Calculated properties

We ran GGA-PBEsol on Sr2YSbO6 (R-3) and found that its lowest optical phonon at the zone centre (negative if imaginary) is 37.03 cm⁻¹.
When InGaBi2 (I-42d) is calculated with GGA-PBEsol, the lowest optical phonon at the zone centre (negative if imaginary) is 22.63 cm⁻¹.
When the (100) surface of CdZn2O3 (I-4m2) (5.0 Å film) is calculated with HISS, the electron affinity is 3.87 eV.
We ran GGA-PBEsol on Rh3Zn2Al (Cmmm) and found that its formation energy is -0.66 eV/atom.
When Ag<sub>8</sub>Al (#139) is calculated with vdW-DF2, the formation energy is 0.00 eV/atom.
When a neutral Mg-on-Sc antisite in Mg2Sc6N (Fm-3m) (36-atom cell) is calculated with r²SCAN, the mean outward shift of the defect site's first shell of neighbours is -0.009 Å and the largest shift of a host atom is 0.022 Å.
When BaCaZnIn (#216) is calculated with r²SCAN, the bulk modulus is 29 GPa.
We ran r²SCAN+D3(BJ) on Cu2ZrSe3 (P21/m) and found that its mean distance from Zr to its 10 nearest neighbours is 2.806 Å.
When RbSnBi (#186) is calculated with r²SCAN, the theoretical gap between filled and empty levels is 0.170 eV.
When LaCu<sub>2</sub>F<sub>6</sub> (#12) is calculated with HISS, the largest spin moment on one atom is 0.448 μB.
We ran r²SCAN on Zr2TiMoZn2 (Cmmm) and found that its bulk modulus is 125 GPa.
We ran r²SCAN on a (10-11)-oriented surface of ordered Ga<sub>0.4</sub>Al<sub>0.6</sub> (#166) (10.0 Å slab) and found that its mean distance to the nearest neighbour is 2.670 Å, its distance between the film's outermost nuclei is 9.428 Å and its shortest distance between two atoms is 2.639 Å.
When a neutral Sn-on-Si antisite (Sn<sub>Si</sub>) (site 9 of 10) in SnGe<sub>3</sub>Si<sub>10</sub> (#160) (cell size N<sub>atoms</sub> = 42) is calculated with GGA-PBEsol, the density of states within about 0.4 eV of the Fermi level is 0.106 states/eV per atom.
We ran r²SCAN+rVV10 on a nanosheet of HfZrPtSe<sub>6</sub> (#8) (1-layer) and found that its theoretical smallest direct gap is 0.939 eV.
When a (001)-oriented surface of Ta<sub>4</sub>WC<sub>5</sub> (#139) (11.0 Å slab) is calculated with MS0 (remark: doubtful: it includes the strain energy of another functional's geometry), the surface energy is 1.54 J/m2.
As measured, undoped BaMgBiF (LaOAgS-type (1111) tetragonal, P4/nmm) has a band gap of 0.9 eV (powder, diffuse reflectance). When Mg-site Fe (Fe<sub>Mg</sub>) in BaMgBiF (#129) (substituted fraction x = 1/8) is calculated with HSE, the theoretical widest gap near the Fermi level is 1.154 eV, the theoretical gap between filled and empty levels is 1.154 eV, the net spin moment of the cell is 4 μB and the largest spin moment on one atom is 3.609 μB.
We ran SevenNet-l3i5 (machine-learned potential) on Sn<sub>4</sub>Si<sub>3</sub>C (#8) and found that its volume is 25.1 Å³/atom.
When a (10-10)-oriented surface of Ba<sub>2</sub>Au<sub>6</sub>Ge<sub>3</sub> (#189) (6.8 Å slab) is calculated with GGA-PBEsol, the density of states within about 0.2 eV of the Fermi level is 0.672 states/eV per atom.
When Al-site Si (Si<sub>Al</sub>) (site 1 of 2) in RuNiCu<sub>2</sub>Al<sub>4</sub> (#38) (substituted fraction x = 1/16) is calculated with HSE, the density of states within about 0.4 eV of the Fermi level is 0.245 states/eV per atom.
When a neutral Zn monovacancy (V<sub>Zn</sub>) (9-fold site) in Y<sub>3</sub>Zn<sub>4</sub>Al<sub>7</sub> (#2) (28-atom supercell, referenced to the pure elements) is calculated with PET-OMat-S (machine-learned potential), the formation energy is 1.10 eV.
When the (110) surface of TiMnCoGe (F-43m) (8.1 Å film) is calculated with optPBE-vdW, the magnetic moment is 0.33 μB/atom.
We ran GGA-PBEsol on LuSc3C3 (Cc) and found that its volume is 13.5 Å³/atom.
We ran HSE on the (101) surface of Nb8Ru (I4/mmm) (12.3 Å film) and found that its work function is 3.61 eV.
When the (10-10) surface of KAg2 (P63/mmc) (5.0 Å film) is calculated with GGA-PBEsol (remark: doubtful), the density of states within about 0.2 eV of the Fermi level is 0.316 states/eV per atom.